Calculated properties

Si: silicon with 3 Au added and 1 Si removed, in charge state −1, structure 6412eb was studied in r2SCAN meta-GGA, where its energy from the start equals -1.07 eV.

SiC: 4H-SiC with 1 B, 2 C and 1 N added, and 1 Si removed, in charge state +1, structure 9a53dc was studied in PBEsol, where its energy from the start equals 0.71 eV.

SnIn3Pd2 in C222_1, #20 was studied in r2SCAN meta-GGA, where its volume equals 21 Å³/atom.

HgAl2Te4 in I-4 was studied in r2SCAN+rVV10, where its magnetic moment equals 0.0 μB/atom.

Within r2SCAN meta-GGA, YOs2SiC in Cmcm is found to have a formation energy of -0.6 eV/atom.

Within r2SCAN+rVV10, Ba2PI in R-3m is found to have a formation energy of -1.7 eV/atom.

Within r2SCAN meta-GGA, Mo6YSe8 in R-3, #148 is found to have a volume of 21 Å³/atom.

Within r2SCAN+rVV10, GaInTeO6 in P312, #149 is found to have a volume of 11 Å³/atom.

BeBaSi in P6_3/mmc, #194 (compare: mixture) was studied in DFT (PBE), where its band gap in PBE equals 0.00 eV.

Within HSE06+D3, Al3AsSe3 in Cm, #8 is found to have a formation energy of -0.8 eV/atom.

Within r2SCAN+rVV10, ZnBaF4 in Cmc2_1, #36 is found to have a theoretical band gap of 5.4 eV.

CdRb2F4 in I4/mmm, #139 was studied in rev-vdW-DF2, where its density equals 4.36 g/cm³ and its energy above competing phases equals -1 meV/atom.

Zn2NBr in Pna2_1, #33 was studied in HSE06 hybrid DFT, where its theoretical least direct gap equals 3.35 eV. In experiments on it, the band gap is 3.28 eV.

defect structure 483948 in CdTe (Δn_Cl = +2, Δn_Te = −3, q = +2) was studied in PBEsol, where its energy from the start equals -0.31 eV.

RbAl(HPO3)2 in P-3m1 was studied in r2SCAN meta-GGA, where its density equals 2.72 g/cm³, its energy above competing phases equals 32 meV/atom and its cohesive energy equals 4.90 eV/atom.

Cu9K2S6 in Amm2, #38 was studied in r2SCAN meta-GGA, where its volume equals 18 Å³/atom.